| crystal | space group | system | functional | remark | result | measured |
|---|---|---|---|---|---|---|
| α-GeSe | - | -1.5% uniaxial strain parallel to [001] | GW (G0W0 from PBEsol) | - | calculated band gap 0.73 eV | unstrained GeSe (orthorhombic, Pnma): band gap 1.16 eV |
| In2NAs | P3m1 | - | DFT (PBEsol) | - | volume 21.3 Å³/atom | - |
| MgSnS2 | P4mm | - | HSE06@PBE | - | calculated band gap 1.23 eV | - |
| Ga2InP2Sb | P3m1 | - | DFT (PBE) | without LO-TO splitting | top optical phonon 338 cm-1 | - |
| Co3Fe | Pm-3m | cell parameters taken from Pt3Fe | EAM (force field) | - | longitudinal speed of sound in a polycrystal 4.176 km/s; transverse speed of sound in a polycrystal 2.163 km/s; elastic Debye temperature 299.7 K | - |
| Cu3Au2Ag3Sn4 | P2/m | - | SevenNet-0 (machine-learned potential) | - | volume 19.3 Å³/atom | - |
| Mg2OsH6 | Fm-3m | +2% (111) biaxial strain | HSE06@PBE | - | calculated band gap 4.56 eV | - |
| wurtzite GaP | P63mc | - | HSE06@PBE | - | calculated band gap 2.16 eV | GaP (P63mc): band gap 2.19 eV (nanostructure, film, 10 K, photoluminescence excitation) |
| PbZrO3 | Pnma | - | DFT (PBE) | - | volume 14.3 Å³/atom | PbZrO3 (Pbam): volume 14.25 Å³/atom (300 K, diffraction) |
| HfZr2Ti2N5 | R-3m | -0.8% (0001) biaxial strain | DFT (PBEsol) | - | strain normal to the (0001) plane 0.624 % | - |
| Ta3NbCN3 | Cm | external pressure of 6 GPa | r2SCAN meta-GGA | - | density of states within about 0.2 eV of the Fermi level 0.269 states/eV per atom | - |
| Pb2HfTiO6 | R3m | - | DFT (PBE) | - | volume 13.6 Å³/atom | - |
| CaPdCoAs2 | P-4m2 | - | optB86b-vdW | - | net moment 0.00 μB/atom | - |
| PtCrO2 | C2/m | +2.4% uniaxial strain along [001] | DFT (PBEsol) | - | volume 10.8 Å³/atom | - |
| ordered AlP0.5As0.5 | R3m | +1% (0001) biaxial strain | GW (G0W0 from PBE) | - | calculated band gap 2.10 eV | - |
| ordered Sc0.5Al0.5N | I41/amd | biaxially strained by +1.6% in the (001) plane, cell otherwise fixed | DFT (PBEsol) | - | mean distance to the nearest neighbour 2.042 Å; shortest distance from N to its first shell of neighbours 1.995 Å; longest distance from N to its first shell of neighbours 2.212 Å | - |